Calculated properties

PET-OMAD-S (machine-learned potential) gives InAl5Sb6 [C222] a G_VRH of 27.88 GPa, an E_VRH of 70.63 GPa, a Poisson's ratio (Voigt–Reuss–Hill average) of 0.267, an empirical Vickers hardness estimate of 4.210 GPa, a longitudinal sound speed in the polycrystalline material of 4.397 km/s and a transverse sound velocity vt of the polycrystalline aggregate of 2.480 km/s.
SevenNet-l3i5 (machine-learned potential) gives tetragonal NaKSeO4 [I-4, #82] a G_VRH of 5.45 GPa, an E_VRH of 15.18 GPa, an elastic constant C11 of 38.91 GPa, an elastic constant C12 of 19.30 GPa, an elastic constant C13 of 18.98 GPa and an elastic constant C33 of 24.81 GPa.
PET-OMAD-S (machine-learned potential) predicts that cubic Sr3AuN [Pm-3m, #221] has a G_VRH of 24.07 GPa, an E_VRH of 60.94 GPa, an elastic constant C11 of 88.42 GPa, an elastic constant C12 of 20.88 GPa, an elastic constant C44 of 19.14 GPa and a Poisson's ratio (Voigt–Reuss–Hill average) of 0.266.
MACE-MPA-0 (machine-learned potential) predicts that Sn2Si3C4Ge [I-4m2] has a G_VRH of 58.54 GPa, an E_VRH of 153.1 GPa, an elastic constant C11 of 219.0 GPa, an elastic constant C12 of 55.66 GPa, an elastic constant C13 of 111.8 GPa and an elastic constant C33 of 201.9 GPa.
MACE-MPA-0 (machine-learned potential) predicts that trigonal ZnIr2Sn2 [P-3m1, #164] has a G_VRH of 43.63 GPa, an E_VRH of 118.0 GPa, an elastic constant C11 of 170.3 GPa, an elastic constant C12 of 102.6 GPa, an elastic constant C13 of 103.5 GPa and an elastic constant C33 of 257.5 GPa.
Measurements on CuInSe2 (I-42d) find a shear modulus of 21.81 GPa (polycrystal, 295 K, from pulse-echo speeds of sound) and a Poisson's ratio of 0.35 (polycrystal, 295 K, from pulse-echo speeds of sound). Measurements on CuInSe2 (chalcopyrite, I-42d) find a Young's modulus of 68.8 GPa (ultrasound). Measurements on CuInSe2 (diamond-like, I-42d) find a longitudinal speed of sound of 3.77 km/s (literature experiment) and a transverse speed of sound of 2.1 km/s (literature experiment). DFT (PBEsol) gives CuInSe2 [P-4m2] a G_VRH of 22.35 GPa, an E_VRH of 60.00 GPa, a relative energy vs. the I-42d polymorph of 2.53 meV per atom, a Poisson's ratio (Voigt–Reuss–Hill average) of 0.343, a longitudinal sound speed in the polycrystalline material of 4.017 km/s and a transverse sound velocity vt of the polycrystalline aggregate of 1.966 km/s.
PET-MAD-S 1.6 (machine-learned potential) gives tetragonal Cd4GeS5 [I4/mmm, #139] a G_VRH of 36.19 GPa, an E_VRH of 93.83 GPa, an elastic constant C11 of 123.9 GPa, an elastic constant C12 of 55.90 GPa, an elastic constant C13 of 50.34 GPa and an elastic constant C33 of 129.8 GPa.
PET-MAD-S 1.6 (machine-learned potential) predicts that rhombohedral Sc2SnTe [R3m, #160] has a G_VRH of 21.76 GPa, an E_VRH of 57.90 GPa, an elastic constant C11 of 71.68 GPa, an elastic constant C12 of 39.62 GPa, an elastic constant C13 of 49.64 GPa and an elastic constant C33 of 107.2 GPa.
PET-OMat-S (machine-learned potential) predicts that tetragonal Hf4GeSi [I422, #97] has a G_VRH of 89.26 GPa, an E_VRH of 218.9 GPa, an elastic constant C11 of 233.8 GPa, an elastic constant C12 of 84.51 GPa, an elastic constant C13 of 81.02 GPa and an elastic constant C33 of 239.6 GPa.
MACE-MPA-0 (machine-learned potential) predicts that hexagonal Ti6Zn2C [P-62m, #189] has a G_VRH of 54.95 GPa, an E_VRH of 143.8 GPa, an elastic constant C11 of 187.8 GPa, an elastic constant C12 of 79.63 GPa, an elastic constant C13 of 97.56 GPa and an elastic constant C33 of 202.2 GPa.
DFT (PBEsol) gives tetragonal Nb7Pt [P4/mmm, #123] a G_VRH of 70.69 GPa, an E_VRH of 189.9 GPa, an elastic constant C11 of 306.7 GPa, an elastic constant C12 of 146.3 GPa, an elastic constant C13 of 149.2 GPa and an elastic constant C33 of 316.7 GPa.
r2SCAN meta-GGA predicts that arsenopyrite-type FeSbS has a G_VRH of 105.1 GPa, an E_VRH of 248.2 GPa, a Poisson's ratio (Voigt–Reuss–Hill average) of 0.181, a longitudinal sound speed in the polycrystalline material of 6.181 km/s and a transverse sound velocity vt of the polycrystalline aggregate of 3.857 km/s.
PET-MAD-S 1.6 (machine-learned potential) predicts that trigonal RbLiZrF6 [P312, #149] has a G_VRH of 13.04 GPa, an E_VRH of 33.90 GPa, an elastic constant C11 of 50.66 GPa, an elastic constant C12 of 22.66 GPa, an elastic constant C13 of 17.18 GPa and an elastic constant C33 of 41.67 GPa.
PET-OMat-S (machine-learned potential) gives rhombohedral RhScAl2S6 [R-3, #148] a G_VRH of 46.79 GPa, an E_VRH of 116.9 GPa, an elastic constant C11 of 142.3 GPa, an elastic constant C12 of 49.00 GPa, an elastic constant C13 of 47.81 GPa and an elastic constant C33 of 126.8 GPa.
DFT (PBEsol) gives orthorhombic ZrTiSi2O8 [Immm, #71] a G_VRH of 135.7 GPa, an E_VRH of 344.5 GPa, a Poisson's ratio (Voigt–Reuss–Hill average) of 0.270, a longitudinal sound speed in the polycrystalline material of 9.668 km/s and a transverse sound velocity vt of the polycrystalline aggregate of 5.428 km/s.
DFT (PBEsol) gives monoclinic Ba2BiNbO6 [C2/m, #12] a G_VRH of 43.69 GPa, an E_VRH of 118.1 GPa, a Poisson's ratio (Voigt–Reuss–Hill average) of 0.351, a longitudinal sound speed in the polycrystalline material of 5.142 km/s and a transverse sound velocity vt of the polycrystalline aggregate of 2.462 km/s.
PET-MAD-S 1.6 (machine-learned potential) predicts that monoclinic Ba2SrIn2As4 [C2/m, #12] has a G_VRH of 20.58 GPa, an E_VRH of 52.33 GPa, a Poisson's ratio (Voigt–Reuss–Hill average) of 0.272, a longitudinal sound speed in the polycrystalline material of 3.480 km/s, a transverse sound velocity vt of the polycrystalline aggregate of 1.949 km/s and a Debye temperature from elastic constants of 207.0 K.
PET-OMat-S (machine-learned potential) gives tetragonal LiCuInAlSe4 [I-4, #82] a G_VRH of 20.43 GPa, an E_VRH of 53.24 GPa, an elastic constant C11 of 61.14 GPa, an elastic constant C12 of 35.55 GPa, an elastic constant C13 of 36.54 GPa and an elastic constant C33 of 66.05 GPa.
PET-OMAD-S (machine-learned potential) gives tetragonal ScLa2Y [P4/mmm, #123] (remark: doubtful: it relaxed to a cell whose proportions differ from the given one's by over 8%) a G_VRH of 9.83 GPa, an E_VRH of 26.84 GPa, an elastic constant C11 of 53.20 GPa, an elastic constant C12 of 25.85 GPa, an elastic constant C13 of 23.93 GPa and an elastic constant C33 of 45.22 GPa.
PET-OMAD-S (machine-learned potential) predicts that orthorhombic HfIrCu [Cmcm, #63] has a G_VRH of 68.91 GPa, an E_VRH of 184.4 GPa, a Poisson's ratio (Voigt–Reuss–Hill average) of 0.338, a longitudinal sound speed in the polycrystalline material of 4.299 km/s, a transverse sound velocity vt of the polycrystalline aggregate of 2.125 km/s and a Debye temperature from elastic constants of 283.3 K.
MACE-MPA-0 (machine-learned potential) predicts that tetragonal Y3AgZn2 [P4/mmm, #123] has a G_VRH of 32.13 GPa, an E_VRH of 81.70 GPa, an elastic constant C11 of 90.58 GPa, an elastic constant C12 of 44.69 GPa, an elastic constant C13 of 44.27 GPa and an elastic constant C33 of 88.41 GPa.
PET-OMat-S (machine-learned potential) predicts that cubic ZnLaScCd [F-43m, #216] has a G_VRH of 15.40 GPa, an E_VRH of 42.02 GPa, an elastic constant C11 of 62.37 GPa, an elastic constant C12 of 46.11 GPa, an elastic constant C44 of 23.59 GPa and a Poisson's ratio (Voigt–Reuss–Hill average) of 0.364.
rigid-ion Morse (force field) gives tetragonal zinc silicate [I-42m, #121] a G_VRH of 28.71 GPa, an E_VRH of 79.36 GPa, an elastic constant C11 of 130.7 GPa, an elastic constant C12 of 96.73 GPa, an elastic constant C13 of 107.0 GPa and an elastic constant C33 of 130.8 GPa.
SevenNet-0 (machine-learned potential) predicts that cubic K2ZrTeO6 [Fm-3m, #225] has a G_VRH of 95.10 GPa, an E_VRH of 234.1 GPa, an elastic constant C11 of 304.9 GPa, an elastic constant C12 of 64.75 GPa, an elastic constant C44 of 81.33 GPa and a Poisson's ratio (Voigt–Reuss–Hill average) of 0.231.
PET-OMat-S (machine-learned potential) gives tetragonal HfNiGe2 [P4/nmm, #129] a G_VRH of 65.99 GPa, an E_VRH of 168.7 GPa, an elastic constant C11 of 193.0 GPa, an elastic constant C12 of 78.99 GPa, an elastic constant C13 of 102.0 GPa and an elastic constant C33 of 188.2 GPa.
DFT (PBEsol) predicts that tetragonal BaPb2SrO4 [P4/mmm, #123] has a G_VRH of 43.67 GPa, an E_VRH of 113.2 GPa, a Poisson's ratio (Voigt–Reuss–Hill average) of 0.296, a longitudinal sound speed in the polycrystalline material of 4.312 km/s, a transverse sound velocity vt of the polycrystalline aggregate of 2.323 km/s and a Debye temperature from elastic constants of 294.4 K.
rigid-ion Morse (force field) predicts that Ti2SnO6 [Ima2] has a G_VRH of 8.37 GPa, an E_VRH of 22.50 GPa, a Poisson's ratio (Voigt–Reuss–Hill average) of 0.344, a longitudinal sound speed in the polycrystalline material of 3.277 km/s, a transverse sound velocity vt of the polycrystalline aggregate of 1.598 km/s and a Debye temperature from elastic constants of 206.0 K.
MACE-MPA-0 (machine-learned potential) gives monoclinic Au2GeSe3 [Cc, #9] a G_VRH of 10.63 GPa, an E_VRH of 27.48 GPa, a Poisson's ratio (Voigt–Reuss–Hill average) of 0.292, a longitudinal sound speed in the polycrystalline material of 2.197 km/s, a transverse sound velocity vt of the polycrystalline aggregate of 1.191 km/s and a Debye temperature from elastic constants of 133.6 K.
PET-MAD-S 1.6 (machine-learned potential) predicts that monoclinic In3GaTeSe3 [Pm, #6] has a G_VRH of 17.57 GPa, an E_VRH of 43.07 GPa, a highest phonon frequency at q = 0 for the cell used in the calculation of 244.6 cm-1, a Poisson's ratio (Voigt–Reuss–Hill average) of 0.226, a longitudinal sound speed in the polycrystalline material of 2.934 km/s and a transverse sound velocity vt of the polycrystalline aggregate of 1.746 km/s.
SevenNet-l3i5 (machine-learned potential) gives MgZnPbSnTe4 [P2/m] a G_VRH of 11.05 GPa, an E_VRH of 30.47 GPa, a Poisson's ratio (Voigt–Reuss–Hill average) of 0.379, a longitudinal sound speed in the polycrystalline material of 2.963 km/s, a transverse sound velocity vt of the polycrystalline aggregate of 1.308 km/s and a Debye temperature from elastic constants of 141.8 K.
PET-OMat-S (machine-learned potential) predicts that orthorhombic La2CuAl [Pmm2, #25] has a G_VRH of 22.73 GPa, an E_VRH of 57.73 GPa, a Poisson's ratio (Voigt–Reuss–Hill average) of 0.270, a longitudinal sound speed in the polycrystalline material of 3.446 km/s, a transverse sound velocity vt of the polycrystalline aggregate of 1.934 km/s and a Debye temperature from elastic constants of 218.7 K.
PET-OMat-S (machine-learned potential) gives tetragonal Zr2Pt2AlSb [I-42d, #122] a G_VRH of 65.13 GPa, an E_VRH of 168.8 GPa, an elastic constant C11 of 217.3 GPa, an elastic constant C12 of 101.9 GPa, an elastic constant C13 of 98.15 GPa and an elastic constant C33 of 210.5 GPa.